DFT results

According to r2SCAN, Mg<sub>6</sub>SeS<sub>5</sub> (C2/m) has a high-frequency dielectric constant of 5.04, an ionic permittivity of 10.3, a refractive index n of 2.25, a birefringence δ of 0.000, an optical reflectivity at photon energies below E<sub>g</sub> of 0.147 and an electronic polarizability volume of 29.8 Å³ per formula unit.
According to HSE06, lithium hexafluorohafnate (P-31m) has a high-frequency dielectric constant of 2.16, a refractive index n of 1.47, a birefringence δ of 0.006, an optical reflectivity at photon energies below E<sub>g</sub> of 0.036 and an electronic polarizability volume of 6.52 Å³ per formula unit.
Experiment gives BaCO3 (Pnma) a refractive index of 1.6 (pigment). Experiment gives BaCO3 (witherite, Pnma) a size of the birefringence of 0.148 (single crystal, at 589 nm). At the r2SCAN level, post-aragonite barium carbonate shows a high-frequency dielectric constant of 3.06, an ionic permittivity of 9.33, a refractive index n of 1.75, a birefringence δ of 0.168, an optical reflectivity at photon energies below E<sub>g</sub> of 0.074 and an electronic polarizability volume of 6.47 Å³ per formula unit.
According to HSE06, Cu<sub>2</sub>MoO<sub>4</sub> (Fddd) has a high-frequency dielectric constant of 4.55, a refractive index n of 2.13, a birefringence δ of 0.021, an optical reflectivity at photon energies below E<sub>g</sub> of 0.131 and an electronic polarizability volume of 13.3 Å³ per formula unit.
At the r2SCAN level, Zn3CrN4 (Pmn21) shows a high-frequency dielectric constant of 8.75, an ionic permittivity of 8.25, a refractive index n of 2.96, a birefringence δ of 0.124, an optical reflectivity at photon energies below E<sub>g</sub> of 0.245 and an electronic polarizability volume of 15.5 Å³ per formula unit.
At the HSE06 level, PrGaO3 (Pnma) shows a high-frequency dielectric constant of 4.30, a refractive index n of 2.07, a birefringence δ of 0.035, an optical reflectivity at photon energies below E<sub>g</sub> of 0.122 and an electronic polarizability volume of 7.31 Å³ per formula unit.
According to r2SCAN, silver sulfite (P2<sub>1</sub>/c) has a high-frequency dielectric constant of 4.25, an ionic permittivity of 5.27, a refractive index n of 2.06, a birefringence δ of 0.141, an optical reflectivity at photon energies below E<sub>g</sub> of 0.120 and an electronic polarizability volume of 10.9 Å³ per formula unit.
At the r²SCAN and r²SCAN+rVV10 level, Cs<sub>2</sub>Hg<sub>3</sub>S<sub>4</sub> (Ibam) shows a high-frequency dielectric constant of 5.00, an ionic permittivity of 10.6, a refractive index n of 2.24, a birefringence δ of 0.255, an optical reflectivity at photon energies below E<sub>g</sub> of 0.146 and an electronic polarizability volume of 35.6 Å³ per formula unit.
Measurements on Na2CrO4 (Cmcm) find a refractive index of 1.788 (powder, at 589 nm, greatest principal value, grain immersion in white light). According to HSE06, sodium chromate (Cmcm) has a high-frequency dielectric constant of 2.69, a refractive index n of 1.64, a birefringence δ of 0.013, an optical reflectivity at photon energies below E<sub>g</sub> of 0.059 and an electronic polarizability volume of 8.14 Å³ per formula unit.
At the r2SCAN level, Ca<sub>2</sub>AsPO<sub>7</sub> (Cm) shows a high-frequency dielectric constant of 2.77, an ionic permittivity of 4.99, a refractive index n of 1.66, a birefringence δ of 0.036, an optical reflectivity at photon energies below E<sub>g</sub> of 0.062 and an electronic polarizability volume of 13.3 Å³ per formula unit.
At the r²SCAN+U and HSE06 level, AgVF<sub>5</sub> (C2/c) (remark: has imaginary modes) shows a high-frequency dielectric constant of 2.63, a refractive index n of 1.62, a birefringence δ of 0.120, an optical reflectivity at photon energies below E<sub>g</sub> of 0.056, an electronic polarizability volume of 8.63 Å³ per formula unit and a highest polar LO phonon frequency of 780 cm⁻¹.
At the HSE06 level, Ba<sub>2</sub>HfSnO<sub>6</sub> (Fm-3m) shows a high-frequency dielectric constant of 4.03, a refractive index n of 2.01, a birefringence δ of 0.000, an optical reflectivity at photon energies below E<sub>g</sub> of 0.112 and an electronic polarizability volume of 17.2 Å³ per formula unit.
According to r2SCAN, Co2Si-type distrontium germanide has a high-frequency dielectric constant of 12.8, an ionic permittivity of 12.1, a refractive index n of 3.58, a birefringence δ of 0.146, an optical reflectivity at photon energies below E<sub>g</sub> of 0.317 and an electronic polarizability volume of 19.2 Å³ per formula unit.
At the r²SCAN and r²SCAN+rVV10 level, ErSCl (Pmmn) shows a high-frequency dielectric constant of 4.21, an ionic permittivity of 5.93, a refractive index n of 2.05, a birefringence δ of 0.325, an optical reflectivity at photon energies below E<sub>g</sub> of 0.119 and an electronic polarizability volume of 9.53 Å³ per formula unit.
According to r²SCAN+rVV10 and HSE06, CuSb<sub>6</sub>O<sub>8</sub>(SO<sub>4</sub>)<sub>2</sub> (P-1) has a high-frequency dielectric constant of 3.89, a refractive index n of 1.97, a birefringence δ of 0.091, an optical reflectivity at photon energies below E<sub>g</sub> of 0.107, an electronic polarizability volume of 42.5 Å³ per formula unit and a highest polar LO phonon frequency of 1209 cm⁻¹.
According to r²SCAN and r²SCAN+rVV10, defect chalcopyrite CdIn2Se4 (I-4) has a high-frequency dielectric constant of 6.71, an ionic permittivity of 3.36, a refractive index n of 2.59, a birefringence δ of 0.011, an optical reflectivity at photon energies below E<sub>g</sub> of 0.196 and an electronic polarizability volume of 31.3 Å³ per formula unit.
At the r²SCAN and r²SCAN+rVV10 level, CuIn<sub>3</sub>Se<sub>5</sub> (P1) shows a high-frequency dielectric constant of 8.56, an ionic permittivity of 3.29, a refractive index n of 2.92, a birefringence δ of 0.049, an optical reflectivity at photon energies below E<sub>g</sub> of 0.241 and an electronic polarizability volume of 41.0 Å³ per formula unit.
According to HSE06, SrCa<sub>5</sub>S<sub>6</sub> (C2/m) has a high-frequency dielectric constant of 4.38, a refractive index n of 2.09, a birefringence δ of 0.001, an optical reflectivity at photon energies below E<sub>g</sub> of 0.125 and an electronic polarizability volume of 36.2 Å³ per formula unit.
According to HSE06, LaBiF6 (Amm2) has a high-frequency dielectric constant of 2.91, a refractive index n of 1.71, a birefringence δ of 0.070, an optical reflectivity at photon energies below E<sub>g</sub> of 0.068 and an electronic polarizability volume of 10.3 Å³ per formula unit.
Measurements on SnS2 (CdI2 type, P-3m1) find a size of the birefringence of 0.69 (single crystal, at 690 nm). Measurements on SnS2 (P-3m1) find an electronic permittivity of 5.7 (along c) and a refractive index of 2.16 (at 589 nm, least principal value). According to HSE06, 4H-SnS2 (P63mc) has a high-frequency dielectric constant of 6.40, a refractive index n of 2.53, a birefringence δ of 0.497, an optical reflectivity at photon energies below E<sub>g</sub> of 0.188 and an electronic polarizability volume of 10.6 Å³ per formula unit.
According to r²SCAN and HSE06, β-Na<sub>2</sub>CuP<sub>2</sub>O<sub>7</sub> has a high-frequency dielectric constant of 2.44, an ionic permittivity of 2.47, a refractive index n of 1.56, a birefringence δ of 0.015, an optical reflectivity at photon energies below E<sub>g</sub> of 0.048 and an electronic polarizability volume of 11.8 Å³ per formula unit.
According to HSE06, NiRhF<sub>6</sub> (R-3) has a high-frequency dielectric constant of 3.16, a refractive index n of 1.78, a birefringence δ of 0.041, an optical reflectivity at photon energies below E<sub>g</sub> of 0.079 and an electronic polarizability volume of 9.51 Å³ per formula unit.
At the r²SCAN and r²SCAN+rVV10 level, Ag<sub>2</sub>SiTe<sub>3</sub> (Cmc2<sub>1</sub>) shows a high-frequency dielectric constant of 10.2, an ionic permittivity of 1.78, a refractive index n of 3.19, a birefringence δ of 0.260, an optical reflectivity at photon energies below E<sub>g</sub> of 0.273 and an electronic polarizability volume of 32.3 Å³ per formula unit.
According to HSE06, LiNb<sub>13</sub>O<sub>33</sub> (C2/m) has a high-frequency dielectric constant of 4.51, a refractive index n of 2.12, a birefringence δ of 0.102, an optical reflectivity at photon energies below E<sub>g</sub> of 0.129 and an electronic polarizability volume of 85.1 Å³ per formula unit.